Calculated properties

crystal, symmetry, system, functional, remark, result, experimental value
Ta2S5, No. 65, -, PBEsol, -, mass density 5.201 g/cm³; average nearest-neighbor distance 2.370 Å; unit-cell edge length a 4.854 Å; lattice parameter b 14.55 Å; lattice constant c 4.722 Å; mean first-shell distance at the S site 2.404 Å, -
LiSbS2, No. 123, at 4 GPa, PBEsol, -, volume 18 Å^3/atom, -
vacancy-ordered double perovskite cesium hexachlorostannate, -, -, MACE-MPA-0 (machine-learned potential), -, volume 35 Å^3/atom, volume = 30.78 Å³/atom (diffraction)
Li8PbO6, R-3, "+1.6% uniaxial strain along [0001], other dimensions held", PBEsol, doubtful, orientationally averaged effective hole mass (harmonic average) 1.531 m_0, -
ZrNiSi2, Pmc21, +1% biaxial strain in the (100) plane, r²SCAN, -, longest Zr bond length in the first coordination shell 3.120 Å; strain along the (100) plane normal -1.049 %, -
maricite sodium manganese phosphate, -, -0.5% biaxial strain in the (100) plane, r²SCAN, not the ground state; doubtful, orientationally averaged effective hole mass (harmonic average) 5.399 m_0, -
Zn2AsBr, P2, +0.8% biaxial strain in the (001) plane, PBE+D3(BJ), -, orientationally averaged effective hole mass (harmonic average) 0.229 m_0; E_strain 0.432 meV/atom; direction-averaged in-plane stress σip (positive for tension) 0.527 GPa, -
ordered Na0.5Li0.5AgIn2S4, No. 5, "+4.5% biaxial strain in the (001) plane, other dimensions held", CHGNet 0.3.0+D3(BJ) (machine-learned potential), -, E_strain 22.34 meV/atom; direction-averaged in-plane stress σip (positive for tension) 2.922 GPa, -
YAlN2, No. 123, on the lattice of YScN2, MACE-MPA-0 (machine-learned potential), without LO-TO splitting, maximum zone-center phonon frequency (no LO-TO splitting) 499 cm⁻¹, -
CoCu, No. 156, +1% biaxial strain in the (0001) plane, r²SCAN, -, mean density of states in a window of roughly ±0.2 eV centred on EF 0.495 states/eV per atom; spin polarisation of the electronic states near the Fermi level -41.87 %; maximum local spin moment 1.952 Bohr magnetons, -
Si2CGe, No. 6, -, rev-vdW-DF2, -, volume 16 Å^3/atom, -
ordered Sc0.6In0.2Al0.2N, No. 8, on the lattice of Sc3GaAlN5, PBEsol, -, orientationally averaged effective hole mass (harmonic average) 0.615 m_0, -
MgZnSe2, P63mc, -, HSE06@PBE, -, theoretical electronic band gap 2.5 eV, -
Sn3N4 (tin nitride), No. 159, -, PBE, -, theoretical electronic band gap 0.5 eV, "Sn3N4 (γ, spinel, Fd-3m): band gap = 1.6 eV (direct, approximate)"
ordered Zr0.25Hf0.75S2, -, nanosheet, HSE06, -, ionization potential 7.0 eV, -
Bi5SbSe4Te5, No. 8, -, LDA, -, unit-cell edge length a 21.97 Å; lattice parameter b 4.233 Å; lattice constant c 10.84 Å; mass density 7.799 g/cm³; average nearest-neighbor distance 2.938 Å; conventional-cell β 116.4 deg, -
ordered Sn0.5Si0.5O2, No. 166, -, rigid-ion Morse (force field), without LO-TO splitting, maximum zone-center phonon frequency (no LO-TO splitting) 1047 cm⁻¹, -
ordered Ge0.25Si0.75, No. 10, -, CHGNet 0.3.0 (machine-learned potential), -, volume 21 Å^3/atom, -
ordered SnSe0.5Te0.5, No. 8, +0.75% uniaxial strain along [001], PBEsol, -, unit-cell edge length a 13.61 Å; lattice parameter b 6.131 Å; lattice constant c 8.709 Å; mass density 6.424 g/cm³; average nearest-neighbor distance 2.994 Å; minimum first-shell coordination distance d_min of Te 3.067 Å, -
In4SbAlN6, No. 156, -, PET-MAD-S 1.6 (machine-learned potential), -, volume 15 Å^3/atom, -
Pr4CoGa12, No. 229, -, PBE, -, unit-cell edge length a 8.809 Å, -
Cu3IBr2, No. 164, -, LDA, without LO-TO splitting, maximum zone-center phonon frequency (no LO-TO splitting) 145 cm⁻¹, -
PdCoO2 delafossite, -, -1% uniaxial strain along [11-20], PW91, -, average Fermi velocity 4.576 10⁵ m/s, -
3R-gallium selenide, -, +2% biaxial strain in the (0001) plane, HSEsol, -, theoretical electronic band gap 1.0 eV, unstrained GaSe (R3m): band gap = 2.0 eV
ThFe4Al8, No. 139, +0.75% uniaxial strain along [110], PBEsol, -, theoretical electronic band gap 0.0 eV, -
ordered Ta0.5Nb0.5S4, No. 89, -, PBE, -, lowest ω_opt(Γ) (< 0 if imaginary) 140.5 cm⁻¹, -
TiNbCo4, No. 216, -, PBEsol, -, mean density of states in a window of roughly ±0.2 eV centred on EF 1.484 states/eV per atom; spin polarisation of the electronic states near the Fermi level -2.87 %; maximum local spin moment 0.213 Bohr magnetons, -
Mg2AlNbO6, No. 146, R3 order with 23% unlike pairs, AM05, doubtful: it includes the strain energy of another functional's geometry, relative energy vs. the R3 ordering with 46% heteroatomic pairs 22.51 meV/atom, -
W4Mo3N7, No. 187, +2.4% biaxial strain in the (11-20) plane, r²SCAN, -, volume 11 Å^3/atom, -
BaYAs, No. 139, -, PBE, -, unit-cell edge length a 4.458 Å; lattice constant c 17.58 Å; mass density 5.724 g/cm³; average nearest-neighbor distance 2.957 Å; minimum first-shell coordination distance d_min of As 2.860 Å; longest As bond length in the first coordination shell 3.479 Å, -
Cu2ScGaO4, No. 164, -, MACE-MPA-0 (machine-learned potential), -, "elastic constant C44 25.55 GPa; Poisson's ratio (Hill) 0.344; speed of sound (longitudinal, polycrystalline) 6.119 km/s; polycrystalline transverse sound velocity 2.984 km/s; Debye temperature (elastic) 430.9 K", -
In5GaSe6, -, sheet, PBE+D3(BJ), doubtful, EA 4.4 eV, -